First-principles data

According to LDA, ordered AlP0.5As0.5 (P3m1, trigonal) (+0.5% uniaxial strain along [11-20]) has a volume of 21 Å³/atom. At the optB88-vdW level, GaInScN3 (Imm2, orthorhombic) shows a volume of 14 Å³/atom. According to vdW-DF-C09, Fe2Sr2OS2F2 (I4/mmm, tetragonal) has a volume of 16 Å³/atom. When it is measured, the volume is 16.32 Å³/atom (293 K, diffraction). According to PET-OMat-S (machine-learned potential), ordered NaAuSe0.5Te0.5 (P4mm, tetragonal) has a volume of 24 Å³/atom. At the SCAN level, hcp Al (P63/mmc) shows a volume of 16 Å³/atom. Measurements on Al (Fm-3m) find a volume of 16.41 Å³/atom (diffraction). According to PBEsol, SnSi2O6 (C222, orthorhombic) has a volume of 16 Å³/atom. At the LDA+U level, Pb3SnTi2O9 (P4mm) shows a volume of 13 Å³/atom. According to PBE, NiAl2In (P2/m) has a volume of 17 Å³/atom. According to LAK, CrTe2 (chromium ditelluride) (Pa-3, cubic) (no spin) has a volume of 24 Å³/atom. According to MACE-MPA-0 (machine-learned potential), MnGe3Te4 (Cmmm, orthorhombic) has a volume of 27 Å³/atom. At the PBEsol level, defect chalcopyrite cadmium gallium telluride shows a volume of 31 Å³/atom. Experiment gives it a volume of 31.32 Å³/atom (diffraction). At the PBE level, Be8MnZn4 (I4/mmm) shows a volume of 11 Å³/atom. According to r²SCAN, AuGaAl (F-43m) has a volume of 18 Å³/atom. At the rigid-ion Morse (force field) level, Ba3SrSn4O12 (Pmm2) (-2.4% uniaxial strain along [100]) (remark: doubtful) shows a volume of 14 Å³/atom. According to PET-MAD-S 1.6 (machine-learned potential), WTa (R-3m, rhombohedral) has a volume of 17 Å³/atom. At the PET-OMAD-S (machine-learned potential) level, ordered Si0.5Ge0.5 (P3m1, trigonal) (-0.8% biaxial strain in the (0001) plane) shows a volume of 21 Å³/atom.